DFT results

W₂MoGe₃Si₃ [Cm] (-0.75% uniaxial strain along [001]) was studied in PBE, where its volume equals 14.5 Å³ per atom.

gamma-titanium monohydride [P4₂/mmc] (-1.5% biaxial strain in the (001) plane) was studied in PBE, where its volume equals 9.8 Å³ per atom.

niobium nitride (NbN) [P6₃mc] was studied in AM05, where its volume equals 13.1 Å³ per atom. As measured, NbN (Fm-3m) has a volume of 10.47 Å³/atom (diffraction).

Within MACE-MPA-0 (machine-learned potential), YInN2 [C2/m] (+1% uniaxial strain along [100]) is found to have a volume of 14.1 Å³ per atom.

ceria (CeO₂) [Fm3̄m] (+1% uniaxial strain along [110]) was studied in PBE, where its volume equals 13.7 Å³ per atom. In the lab, unstrained CeO2 (Fm-3m) shows a volume of 13.18 Å³/atom (298 K, diffraction).

Within GFN1-xTB (tight binding), Si₃GeSn₂ [Imm2] is found to have a volume of 25.6 Å³ per atom.

HfTiSn₂S₈ [C2/m] was studied in r²SCAN, where its volume equals 22.7 Å³ per atom.

Within GFN1-xTB (tight binding), SnSi3Ge4 [P3m1] is found to have a volume of 24.2 Å³ per atom.

Within PET-OMat-S (machine-learned potential), WTiSi₂ [Pmc2₁] is found to have a volume of 14.5 Å³ per atom.

Within PBE, hexagonal tungsten carbide (-1% biaxial strain in the (0001) plane) is found to have a volume of 10.4 Å³ per atom. As measured, unstrained WC (P-6m2) has a volume of 10.32 Å³/atom (diffraction).

RhIrO4 [Cmmm] (at 16 GPa) was studied in PET-OMAD-S (machine-learned potential), where its volume equals 9.8 Å³ per atom.

Co₂PtNi [Pmmm] was studied in PBEsol, where its volume equals 11.8 Å³ per atom.

La₂ScAlO₆ [R3̄] (-0.8% biaxial strain in the (0001) plane) was studied in SCAN, where its volume equals 11.9 Å³ per atom.

Within r²SCAN, calcite lutetium borate (-1% biaxial strain in the (0001) plane) is found to have a volume of 11.3 Å³ per atom. In experiments on unstrained LuBO3 (R-3c), the volume is 11.31 Å³/atom (diffraction).

Within PBEsol, GeSn₂C₂ [R3m] is found to have a volume of 17.0 Å³ per atom.

Within BLYP, PtAuSn₂ [P3̄m1] is found to have a volume of 24.1 Å³ per atom.

W2MoO9 [Cmmm] (-1% biaxial strain in the (001) plane) was studied in PET-OMAD-S (machine-learned potential), where its volume equals 14.7 Å³ per atom.

Within PBE, zinc indium selenide (ZnIn₂Se₄) [Aem2] is found to have a volume of 28.6 Å³ per atom. Measurements on ZnIn2Se4 (I-4) find a volume of 26.60 Å³/atom (diffraction).

Within PBE, BaPbAsI [Pmm2] is found to have a volume of 51.3 Å³ per atom.

DyRh₃C [Pm3̄m] was studied in MACE-MPA-0 (machine-learned potential), where its volume equals 14.4 Å³ per atom.

Within PBEsol, Ba₂HfTiO₆ [Fm3̄m] is found to have a volume of 13.4 Å³ per atom.

InGa₅N₆ [Cm] (-1.5% biaxial strain in the (001) plane) was studied in GFN1-xTB (tight binding), where its volume equals 13.4 Å³ per atom.

Within PET-MAD-S 1.6 (machine-learned potential), Ti₉Nb [P6̄m2] (+3% uniaxial strain along [0001]) is found to have a volume of 17.9 Å³ per atom.

Nb₃Mo₃PtAl [R3] (-2% uniaxial strain along [0001]) was studied in PET-OMAD-S (machine-learned potential), where its volume equals 15.9 Å³ per atom.